crystal, symmetry, system, functional, remark, result, experiment
Ag5FI4, I4/mmm, -, GFN1-xTB (tight binding), without LO-TO splitting, maximum zone-center phonon frequency (no LO-TO splitting) 169 cm^-1, -
Zn6O4SeS, P-3m1, -, GGA-PBEsol, -, heat of formation -0.90 eV atom⁻¹, -
PdBi, P63/mmc, -, CHGNet 0.3.0 (machine-learned potential), -, V/N 23.2 Å3/atom, volume 22.04 Å³/atom (diffraction)
TiCrO3, R3c, -, LDA, -, theoretical band-gap energy 0.00 eV, -
Ag2Ni3Sn2, C2/m, -1.2% biaxial strain in the (001) plane, GGA-PBEsol, -, cell length a 11.58 Å; cell length b 3.943 Å; cell length c 5.384 Å; calculated density 9.048 g/cm3; mean nearest-neighbour distance 2.539 Å; shortest Ni–X distance (X in the first shell) 2.511 Å, -
Hf2Rh3Zn3, P4mm, -, PET-OMAD-S (machine-learned potential), -, V/N 15.3 Å3/atom, -
TiW, Cmmm, under biaxial strain of -2% in the (001) plane, EAM (force field), -, E(ε) − E(0) 16.80 meV/atom; ⟨σ_∥⟩ (tension positive) -8.330 GPa, -
PbTiO3, Pm-3m, constrained to the PbZrO3 lattice, GGA-PBE, -, bulk elastic modulus 76 GPa, "unstrained PbTiO3 (tetragonal perovskite, P4mm): bulk modulus 85.7 GPa (X-ray diffraction)"
SrAl2Ag, P4/mmm, -, GGA-PBEsol, without LO-TO splitting, maximum zone-center phonon frequency (no LO-TO splitting) 267 cm^-1, -
SnSi2O6, C222, constrained to the GeSi2O6 lattice, GGA-PBEsol, doubtful, hole effective mass (harmonic mean over directions) 2.048 m_e, -
TaWN2, P3m1, "+1.6% equibiaxial strain in (0001), other strain components zero", r2SCAN+rVV10, -, theoretical band-gap energy 0.00 eV, -
MnCo2TiO6, R3, -, GGA-PBEsol, -, density of states within about 0.2 eV of the Fermi energy 0.608 states/eV per atom; spin polarization P close to the Fermi level -99.97 %; largest atomic spin magnetic moment 2.482 μB, -
SnPtTe4, C2/m, -, optB88-vdW, without LO-TO splitting, maximum zone-center phonon frequency (no LO-TO splitting) 153 cm^-1, -
V6AlSb, Pm-3, under biaxial strain of -1.5% in the (111) plane, GGA-PBE, -, density of states within about 0.2 eV of the Fermi energy 1.439 states/eV per atom; E(ε) − E(0) 1.797 meV/atom; ⟨σ_∥⟩ (tension positive) -2.076 GPa, -
Y2CoTiO6, P4/mmm, -, GGA-PBE, doubtful, spin polarization P close to the Fermi level 3.75 %, -
ordered Ge0.6Si0.4, R3m, under biaxial strain of +1.5% in the (100) plane, GGA-PBEsol, -, cell length c 49.05 Å; calculated density 4.090 g/cm3; mean nearest-neighbour distance 2.420 Å; shortest Si–X distance (X in the first shell) 2.396 Å; longest Si–X distance (X = first-shell neighbor) 2.442 Å; strain along the (100) plane normal -0.646 %, -